With LDA (VWN), we obtain for ScNi [Pm-3m] (at 12 GPa) a D(E) averaged from about 0.2 eV below to about 0.2 eV above E_F of 0.600 states/eV per atom and an average v_F of 6.391 10⁵ m/s.
With DFT (PBE), we obtain for TiWRuAg [P4mm] a D(E) averaged from about 0.2 eV below to about 0.2 eV above E_F of 0.561 states/eV per atom and an average v_F of 3.426 10⁵ m/s.
With DFT (PBE), we obtain for ZrTa2C3 [P-3m1] a D(E) averaged from about 0.2 eV below to about 0.2 eV above E_F of 0.289 states/eV per atom.
Calculations on Ti2CGa MAX phase with vdW-DF-C09 yield a D(E) averaged from about 0.2 eV below to about 0.2 eV above E_F of 0.329 states/eV per atom.
Calculations on TiTaCu2 [Fm-3m] with DFT (PBEsol) yield a D(E) averaged from about 0.2 eV below to about 0.2 eV above E_F of 1.153 states/eV per atom, an average v_F of 2.077 10⁵ m/s, a shear modulus (VRH average) of 28.60 GPa, an E_VRH of 81.38 GPa, a second-order elastic constant C11 of 187.7 GPa and a second-order elastic constant C12 of 170.1 GPa.
Calculations on Y2Si [R-3m] with DFT (PBE) yield a D(E) averaged from about 0.2 eV below to about 0.2 eV above E_F of 1.097 states/eV per atom and an average v_F of 2.484 10⁵ m/s.
With DFT (r2SCAN), we obtain for AlZrC2 [R-3m] a D(E) averaged from about 0.2 eV below to about 0.2 eV above E_F of 0.572 states/eV per atom, an average v_F of 4.520 10⁵ m/s, a shear modulus (VRH average) of 81.18 GPa, an E_VRH of 215.0 GPa, a second-order elastic constant C11 of 380.1 GPa and a second-order elastic constant C12 of 132.8 GPa.
Calculations on alpha-molybdenum diboride with DFT (PBEsol) yield a D(E) averaged from about 0.2 eV below to about 0.2 eV above E_F of 0.483 states/eV per atom, an average v_F of 6.551 10⁵ m/s, a shear modulus (VRH average) of 170.2 GPa, an E_VRH of 433.9 GPa, a second-order elastic constant C11 of 610.8 GPa and a second-order elastic constant C12 of 141.4 GPa. In the lab, MoB2 (phase not stated) shows a Young's modulus of 569 GPa.
With DFT (PBEsol), we obtain for AgCuIn2 [P-3m1] a D(E) averaged from about 0.2 eV below to about 0.2 eV above E_F of 0.425 states/eV per atom, an average v_F of 10.42 10⁵ m/s, a shear modulus (VRH average) of 12.78 GPa, an E_VRH of 36.33 GPa, a second-order elastic constant C11 of 83.17 GPa and a second-order elastic constant C12 of 75.21 GPa.
With rev-vdW-DF2, we obtain for LaAgSb2 [P4/nmm] (at 8 GPa) a D(E) averaged from about 0.2 eV below to about 0.2 eV above E_F of 0.305 states/eV per atom.
With DFT (PBEsol), we obtain for B2 MgHg a D(E) averaged from about 0.2 eV below to about 0.2 eV above E_F of 0.344 states/eV per atom, an average v_F of 14.15 10⁵ m/s, a shear modulus (VRH average) of 14.37 GPa, an E_VRH of 39.72 GPa, a second-order elastic constant C11 of 64.32 GPa and a second-order elastic constant C12 of 52.09 GPa.
Calculations on fcc palladium (+2.4% uniaxial strain along [001], other dimensions held) with DFT (PBE) yield a D(E) averaged from about 0.2 eV below to about 0.2 eV above E_F of 2.305 states/eV per atom, an average v_F of 2.698 10⁵ m/s, an isotropically averaged Drude plasma energy of 6.815 eV, a bare in-plane plasma frequency ω_p,ab of 6.812 eV, an intraband plasma frequency ω_p (E ∥ c) of 6.820 eV and a product of resistivity and electron mean free path, averaged over directions of 4.404 10⁻¹⁶ Ω m². Experimentally, unstrained Pd (Fm-3m) has a plasma energy of 5.46 eV (Drude fit by eye to infrared optical constants), a plasma energy of 5.5 eV and a plasma energy of 5.67 eV (from infrared Drude fit, optical).
With DFT (PBE), we obtain for RuCoSi2 [P4/mmm] (on the lattice of RuCoAl2) a D(E) averaged from about 0.2 eV below to about 0.2 eV above E_F of 0.648 states/eV per atom, an average v_F of 3.002 10⁵ m/s, a shear modulus (VRH average) of 48.42 GPa, an E_VRH of 132.0 GPa, a second-order elastic constant C11 of 271.9 GPa and a second-order elastic constant C12 of 111.5 GPa.
Calculations on NbVC [P3m1] with DFT (r2SCAN) yield a D(E) averaged from about 0.2 eV below to about 0.2 eV above E_F of 0.407 states/eV per atom, an average v_F of 2.624 10⁵ m/s, an isotropically averaged Drude plasma energy of 2.765 eV, a bare in-plane plasma frequency ω_p,ab of 2.675 eV, an intraband plasma frequency ω_p (E ∥ c) of 2.937 eV and a product of resistivity and electron mean free path, averaged over directions of 24.52 10⁻¹⁶ Ω m².
With DFT (PBEsol), we obtain for rocksalt lanthanum antimonide [Fm-3m] (-3% biaxial strain in the (001) plane, other dimensions held) a D(E) averaged from about 0.2 eV below to about 0.2 eV above E_F of 0.175 states/eV per atom, an average v_F of 4.903 10⁵ m/s, an isotropically averaged Drude plasma energy of 1.835 eV, a bare in-plane plasma frequency ω_p,ab of 1.854 eV, an intraband plasma frequency ω_p (E ∥ c) of 1.796 eV and a product of resistivity and electron mean free path, averaged over directions of 78.07 10⁻¹⁶ Ω m².
Calculations on Heusler LuPd2In [Fm-3m] with DFT (LDA) yield a D(E) averaged from about 0.2 eV below to about 0.2 eV above E_F of 0.451 states/eV per atom and an average v_F of 7.391 10⁵ m/s.
With DFT (LDA), we obtain for β-brass (CuZn) (-2% biaxial strain in the (111) plane) a D(E) averaged from about 0.2 eV below to about 0.2 eV above E_F of 0.237 states/eV per atom and an average v_F of 13.14 10⁵ m/s.
Calculations on hexagonal magnesium diboride (+1.6% uniaxial strain along [0001], other dimensions held) with DFT (LDA) yield a D(E) averaged from about 0.2 eV below to about 0.2 eV above E_F of 0.236 states/eV per atom and an average v_F of 8.302 10⁵ m/s.
With DFT (LDA), we obtain for Hf2TiN3 [P-3m1] (on the lattice of Hf2ZrN3) a D(E) averaged from about 0.2 eV below to about 0.2 eV above E_F of 0.363 states/eV per atom.
With DFT (PBE), we obtain for D022-TiGa3 a D(E) averaged from about 0.2 eV below to about 0.2 eV above E_F of 0.377 states/eV per atom and an average v_F of 5.369 10⁵ m/s.
Calculations on L12 scandium trialuminide with DFT (LDA) yield a D(E) averaged from about 0.2 eV below to about 0.2 eV above E_F of 0.304 states/eV per atom.
Calculations on TaNb2N3 [P-6m2] with DFT (LDA) (remark: doubtful) yield a D(E) averaged from about 0.2 eV below to about 0.2 eV above E_F of 0.098 states/eV per atom.
Calculations on CaF2-type PtGa2 with DFT (PBEsol) yield a D(E) averaged from about 0.2 eV below to about 0.2 eV above E_F of 0.381 states/eV per atom, an average v_F of 10.54 10⁵ m/s, a shear modulus (VRH average) of 22.69 GPa, an E_VRH of 64.37 GPa, a second-order elastic constant C11 of 152.0 GPa and a second-order elastic constant C12 of 120.5 GPa.
With DFT (PBE), we obtain for nickel disilicide [Fm-3m] (at 4 GPa) a D(E) averaged from about 0.2 eV below to about 0.2 eV above E_F of 0.293 states/eV per atom and an average v_F of 6.685 10⁵ m/s.